Calculated properties

PET-OMAD-S (machine-learned potential) run on AlGaInN4Sc (P1), ordered, space group P1, 56% unlike pairs finished: ΔE_f = -0.92 eV atom⁻¹
PBEsol run on tungsten vanadium nitride WVN2 (P4/mmm) finished: DOS within ~0.2 eV of E_F = 0.751 states/eV per atom, mean Fermi velocity ⟨v_F⟩ = 4.366 10⁵ m/s
HSE06@PBE run on Ge2Te5Y2 (P-3m1), under biaxial strain of +1.5% in the (0001) plane, other dimensions fixed finished: calculated energy band gap = 1.34 eV
optB88-vdW run on AsGaSe2Te (R3m) finished: atomic volume = 25.6 Å³/atom
vdW-DF run on WS2 (P63/mmc), at 3 GPa finished: atomic volume = 18.5 Å³/atom [measured: WS2 (P63/mmc) at ambient pressure: volume = 17.68 Å³/atom (diffraction)]
r2SCAN run on AsBi4IO4 (C2/m), under uniaxial strain of -1.5% in the [001] direction finished: atomic volume = 20.2 Å³/atom
r2SCAN run on CrReO6 (P4/mmm), at 2.5 GPa finished: atomic volume = 12.3 Å³/atom
PBEsol run on B2NP (P3m1), under uniaxial strain of -0.5% in the [1-100] direction finished: strain energy E_s = 0.322 meV per atom, uniaxial stress σ (positive in tension) = -2.283 GPa
SevenNet-l3i5 (machine-learned potential) run on fcc cobalt finished: isotropic shear modulus μ (Hill approximation) = 63.02 GPa, Young's modulus E in the Hill approximation = 156.1 GPa, elastic constant C11 = 131.9 GPa, elastic constant C12 = 83.32 GPa, elastic constant C44 = 116.8 GPa [measured: Young's modulus = 199.7 GPa (β (fcc), 298 K), C11 = 225 GPa (298 K), C12 = 160 GPa (298 K), C44 = 92 GPa (298 K); Co (P63/mmc): shear modulus = 74.82 GPa (polycrystal, 298 K)]
PBEsol run on yttrium tantalum niobium oxide Y2TaNbO8 (Pnc2) finished: hole conductivity effective mass (directional harmonic mean) = 2.919 m0
PBEsol run on Cu-In-Bi compound Cu4InBi (R3m), constrained to the Au4InBi lattice finished: calculated energy band gap = 0.00 eV
rev-vdW-DF2 run on tungsten tin selenide WSnSe4 (P-6m2), -2.4% (0001) biaxial strain finished: atomic volume = 22.8 Å³/atom
optB88-vdW run on hcp iron (P63/mmc), +0.5% (0001) biaxial strain (remark: without LO-TO splitting) finished: ω_max(Γ) = 397 cm^-1
PBEsol run on Li-Co-Pb compound Li6CoPb2 (P-62m) finished: lattice parameter along the a axis = 7.975 Å, c = 2.938 Å, calculated density = 5.284 g cm⁻³, nearest-neighbor distance averaged over all atoms = 2.736 Å
MACE-MPA-0 (machine-learned potential) run on GdYH2O4 (Pm) (remark: without LO-TO splitting) finished: ω_max(Γ) = 3673 cm^-1
PBEsol run on cobalt nickel silicide Co2NiSi6 (I4/mmm), +1.2% (001) biaxial strain finished: DOS within ~0.2 eV of E_F = 0.240 states/eV per atom, strain energy E_s = 2.711 meV per atom, average in-plane stress (σ_xx + σ_yy)/2 (tensile > 0) = 2.682 GPa
MACE-MPA-0+D3(BJ) (machine-learned potential) run on lithium nickel hydride Li2NiH4 (I4/mmm), constrained to the Li2PdH4 lattice finished: elastic constant C44 = 5.85 GPa, ν_VRH = 0.263
PBE+D3(BJ) run on indium gallium aluminum oxide In2GaAlO6 (R3), under uniaxial strain of -1.5% in the [11-20] direction finished: calculated energy band gap = 2.25 eV
rev-vdW-DF2 run on hexagonal boron nitride, -4.5% (0001) biaxial strain finished: lattice parameter along the a axis = 2.399 Å, c = 6.532 Å, calculated density = 2.532 g cm⁻³, nearest-neighbor distance averaged over all atoms = 1.385 Å, d_min(B–first shell) = 1.385 Å, d_max from B to its first coordination shell = 1.385 Å [measured: unstrained BN (hexagonal (h-BN), P63/mmc): density = 2.18 g/cm³; unstrained BN (hexagonal, P63/mmc): a = 2.51, c = 6.69 Å (293 K)]
r2SCAN run on AgInO6P2 (C2) (remark: doubtful: it includes the strain energy of another functional's geometry) finished: ΔE_f = -1.71 eV atom⁻¹
vdW-DF2 run on NbP (niobium phosphide) (I41md), under uniaxial strain of +1.6% in the [110] direction finished: calculated energy band gap = 0.00 eV [measured: unstrained NbP (I41md): band gap = 0 eV (a metal, no gap)]
B3PW91 run on GeSi6Sn (R3m) finished: calculated direct gap E_g,dir = 1.234 eV
r2SCAN run on CuZnSn2O6 (R3) finished: N(E_F) = 0.501 states/eV per atom, spin polarization around the Fermi energy = -100 %, maximum atom-resolved spin moment = 0.683 μ_B
LDA run on HIIn2Se2 (Pmm2) finished: calculated energy band gap = 0.00 eV